Within r²SCANh, InGaAl2N4 (Amm2, #38) (-1.5% (001) biaxial strain) is found to have a calculated band gap of 2.8 eV.

Within EAM (force field), Pd3Al (I4/mcm, #140) (remark: doubtful) is found to have a mean atomic volume of 15 A^3/atom.

Within SCAN, TiPdCu2 (Pmmn, #59) is found to have a calculated band gap of 0.0 eV.

Within rev-vdW-DF2, Sc4Nb4Sn3Ge (I4mm) (remark: doubtful: it includes the strain energy of another functional's geometry) is found to have a ΔH_f of -0.4 eV/atom.

GdNbO4 (I4_1/amd, #141) was studied in PBEsol+SOC, where its maximum local spin moment equals 6.746 μB and its magnitude of the largest atomic orbital magnetic moment equals 0.015 μB.

Within PBEsol+SOC, LaSc2In3 (P4/mmm, #123) is found to have a density of states within about 0.2 eV of the Fermi energy of 0.667 states/eV per atom.

Within PBEsol, Y2ZnIn (P4/mmm, #123) is found to have a bulk modulus B of 67 GPa.

Ba3Sr3P3ICl2 (Cm, #8) was studied in HSE12, where its calculated band gap equals 2.4 eV.

ZrV (P4/nmm, #129) was studied in LDA, where its density of states within about 0.2 eV of the Fermi energy equals 1.160 states/eV per atom and its average v_F equals 2.716 10⁵ m/s.

Within PBEsol, V3Al4 (Immm, #71) is found to have a density of states within about 0.2 eV of the Fermi energy of 0.807 states/eV per atom.

Within HSE06+BSE, MgZn2Se3 (Pmn2_1, #31) (in the unit cell of MgZn2S3) is found to have an index of refraction n at a wavelength of 589 nm accounting for electron-hole attraction of 2.619.

Ca2SbF (Pmmn, #59) was studied in PET-MAD-S 1.6 (machine-learned potential), where its bulk modulus B equals 44 GPa.

wurtzite SiGe (P63mc) (at 2 GPa) was studied in WC (remark: without LO-TO splitting), where its highest optical phonon frequency at Γ equals 417 1/cm. Experiment gives Si0.5Ge0.5 (diamond-type random alloy, Fd-3m) a highest zone-centre phonon of 490 cm⁻¹ (film, 300 K, Raman scattering).

Within PET-OMat-S+D3(BJ) (machine-learned potential), BeZn7S5Se3 (P3m1, #156) is found to have a frequency of the lowest Γ-point optical mode (negative values denote imaginary frequencies) of 30.34 1/cm, a lattice thermal conductivity (κ_xx + κ_yy + κ_zz)/3 at 300 K of 13.04 W/mK, a lattice thermal conductivity κ_⊥ (normal to c) at 300 K of 14.63 W/mK, a κ_ph ∥ c at 300 K of 9.847 W/mK and an average lattice thermal conductivity of the isotopically pure crystal at 300 K of 13.67 W/mK.

Within SevenNet-0 (machine-learned potential), NbMo (Amm2, #38) is found to have a mean atomic volume of 17 A^3/atom.

CuSnSeS2 (C2/m, #12) (in the unit cell of PdSnSeS2) was studied in r²SCAN+rVV10, where its mean nearest-neighbour (NN) spacing equals 2.369 angstrom and its mean Cu-site bond distance (CN = 4) equals 2.373 angstrom.

Within mBEEF, Nb5Ru (P4/mmm, #123) is found to have a mean atomic volume of 17 A^3/atom.

Within r2SCAN, SnSiGe5C (Cm, #8) is found to have a ΔH_f of 0.3 eV/atom.

Within MACE-MPA-0 (machine-learned potential), K3ScCl6 (R-3, #148) (+2.4% [0001] uniaxial strain) (remark: without LO-TO splitting) is found to have a highest optical phonon frequency at Γ of 268 1/cm.

ScSb3S6 (R-3, #148) was studied in SOGGA, where its electron band mass equals 0.63 m_0.

SnO2 (Pbca, #61) (+1.5% (001) biaxial strain) was studied in rigid-ion Morse (force field) (remark: doubtful: this method may have relaxed the cell to another structure than the given one; without LO-TO splitting), where its highest optical phonon frequency at Γ equals 812 1/cm. Experimentally, unstrained SnO2 (rutile, P42/mnm) has a highest zone-centre phonon of 782 cm⁻¹ (single crystal, B2g, Raman active).

delafossite AgAlO2 (R-3m, #166) (strained +4.5% in shear between [0001] and [11-20]) was studied in PBEsol, where its energy relative to the unstrained structure equals 1.418 meV atom⁻¹ and its τ equals 0.927 GPa.

GeSiO4 (Cmmm, #65) (at 8 gigapascals) was studied in PBEsol, where its mean atomic volume equals 8 A^3/atom.

LiPd2Au9 (P-3m1) was studied in PBEsol, where its mean atomic volume equals 16 A^3/atom.

In3Ga2Al2P7 (R3m, #160) was studied in HSE03, where its mean atomic volume equals 23 A^3/atom.

Na3BiSb2Te6 (C2/m, #12) was studied in PET-MAD-S 1.6 (machine-learned potential), where its mean atomic volume equals 32 A^3/atom.

Within PET-OMAD-S (machine-learned potential), NbCu3 (P4/mmm, #123) is found to have a Hill-averaged shear modulus G_H of 53.26 GPa, a Hill-averaged Young's modulus of 142.9 GPa, an elastic stiffness coefficient c11 of 208.3 GPa, an elastic stiffness coefficient c12 of 116.1 GPa, an elastic stiffness coefficient c13 of 130.5 GPa and an elastic stiffness coefficient c33 of 183.8 GPa.

Al2AsSbO8 (Cmmm) was studied in r²SCAN+rVV10, where its mean atomic volume equals 9 A^3/atom.

CdCN2 (R-3m) (+0.75% uniaxial strain along [1-100]) was studied in PBEsol, where its calculated direct band gap equals 2.349 eV.

BeZn5SSe5 (Pm) (at 1 GPa) was studied in r2SCAN (remark: without LO-TO splitting), where its highest optical phonon frequency at Γ equals 482 1/cm.

MgGaPO (Pca21) was studied in HSE06, where its calculated direct band gap equals 2.680 eV.

SrAu2GaSn (Imm2, #44) was studied in OFR2, where its ΔH_f equals -0.6 eV/atom.